Compound	Symmetry	Functional	Remark	Result	lab value
tetragonal AgLaOS (001)/double perovskite tricalcium tungstate (001) heterojunction	-	r2SCAN+rVV10 with HSE06 band edges	-	valence offset (film less substrate) 2.24 eV; conduction offset (film less substrate) 0.0153 eV	-
SrNiTeO$_{6}$	P312	r2SCAN+rVV10	-	volume 13 Å³ per atom	-
InGaN2	Pna21	DFT-HSE06	-	calculated least direct gap 1.76 eV; calculated band gap with spin-orbit coupling 1.76 eV	In0.5Ga0.5N (alloy, wurtzite, P63mc): band gap = 1.75 eV (film, 295 K, optical absorption)
Fe5Co2B2	I41/amd	DFT-r2SCAN	-	largest atomic moment 3.10 μB; magnetisation 2.15 T; size of the spin polarisation at Fermi level 29 %; lead of parallel spins over the best other order 13 meV per magnetic atom	-
bcc cesium (110) on top of cubic Sr$_{3}$SnO (100), lattice match 3	-	r2SCAN+rVV10	-	work of separation 0.564 J/m²; shortest distance across 3.72 Å; contact potential -1.17 eV	-
I41/amd TiO2(112) on Cmc21 Ca3Ti2O7(100), fit 2	-	r2SCAN+rVV10	-	work of separation 1.50 J/m²; shortest distance across 1.76 Å; interface dipole 4.13 eV	-
cubic zirconium carbide (100) on top of tetragonal yttrium disilicide (103)	-	r2SCAN+rVV10	-	work of separation 1.91 J/m²; shortest distance across 1.85 Å; contact potential -0.185 eV	-
Fm-3m LiF(100) on P4/nmm BaHfN2(001)	-	r2SCAN+rVV10 with HSE06 band edges	-	valence offset (film less substrate) -5.71 eV; conduction offset (film less substrate) 3.99 eV	-
fluorite calcium fluoride (111) on top of trigonal praseodymium(III) oxide (0001), lattice match 3	-	r2SCAN+rVV10	-	work of separation 0.736 J/m²; shortest distance across 2.19 Å; interface dipole -0.706 eV	-
rock-salt cadmium oxide (100)/titanium dioxide (100) [P4$_{2}$/mnm] heterojunction	-	r2SCAN+rVV10 with HSE06 band edges	-	valence offset (film less substrate) 1.00 eV; conduction offset (film less substrate) -1.49 eV	-
Zn4SiP4	P-4m2	DFT-r2SCAN	-	strain at the best match to Si(001) that keeps its symmetry 0.4 %; smallest cell that fits Si(001) within 2% 59 Å²; strain at the best simple match to Si(001) that keeps its symmetry 0.4 %; strain at the best simple match to Si(001) 0.4 %	-
orthorhombic AlGaN$_{2}$ (010) [wurtzite (10-10)] on top of 4H silicon carbide (10$\bar{1}$0)	-	r2SCAN+rVV10	-	work of separation 2.96 J/m²; shortest distance across 1.69 Å; interface dipole -0.701 eV	-
Ti$_{2}$Cr$_{3}$Ge	P6$_{3}$/mmc	DFT-r2SCAN	-	largest atomic moment 1.56 μB; magnetisation 0.00 T; size of the spin polarisation at Fermi level 0.00 %; lead of parallel spins over the best other order -10 meV per magnetic atom	-
trigonal magnesium bromide (0001)/hexagonal thallium indium disulfide (10$\bar{1}$4) heterojunction, lattice match 2	-	r2SCAN+rVV10 with HSE06 band edges	-	valence offset (film less substrate) -2.82 eV; conduction offset (film less substrate) 1.86 eV	-
P63mc GaN(11-20) on 4H SiC(11-20), fit 2	-	r2SCAN+rVV10 with HSE06 band edges	-	valence offset (film less substrate) -1.01 eV; conduction offset (film less substrate) -0.953 eV	-
Zn0.25Cd0.75Se/MgSe0.5Te0.5 on GaSb(001)	-	HSE06 + SOC	-	electron barrier from the first layer into the second 1.34 eV; hole barrier from the first layer into the second 0.0855 eV; calculated first layer's gap 1.45 eV; calculated second layer's gap 2.87 eV	-
Y2O2(O2)	P21/c	DFT-r2SCAN	-	shear modulus 64 GPa; Young's modulus 169 GPa	-
interface between cobalt (0001) and calcium oxide (001) (rock salt type)	-	r2SCAN+rVV10	this method failed a lab check: a work of adhesion's change between two substrates	work of separation 0.950 J/m²; work of adhesion (at most twice the metal's surface energy) 0.952 J/m²; contact angle 129 degrees	-
cubic barium oxide (100)/orthorhombic barium magnesium fluoride (010) heterojunction	-	r2SCAN+rVV10 with HSE06 band edges	-	valence offset (film less substrate) 5.17 eV; conduction offset (film less substrate) -1.06 eV	-
rhombohedral gallium oxide (10$\bar{1}$1) contacted by marcasite-type copper diselenide (010)	-	r2SCAN+rVV10 with HSE06 band edges	this method failed a lab check: a barrier's change between two metals on one substrate	electron barrier 1.44 eV; hole barrier 3.20 eV	-
cubic magnesium aluminate (100)/cubic silicon (100) heterojunction, lattice match 2	-	r2SCAN+rVV10 with HSE06 band edges	-	valence offset (film less substrate) -4.32 eV; conduction offset (film less substrate) 1.84 eV	-
orthorhombic YGe$_{3}$ (001) on top of cubic sodium bromide (100)	-	r2SCAN+rVV10	-	shortest distance across 2.90 Å; interface dipole 0.557 eV	-
cubic strontium fluoride (110)/tetragonal copper gallium diselenide (110) heterojunction	-	r2SCAN+rVV10 with HSE06 band edges	-	valence offset (film less substrate) -5.09 eV; conduction offset (film less substrate) 2.62 eV	-
Fm-3m SrTe(100) on R-3c GaBO3(10-14)	-	r2SCAN+rVV10	-	work of separation 0.637 J/m²; shortest distance across 2.55 Å; interface dipole -0.889 eV	-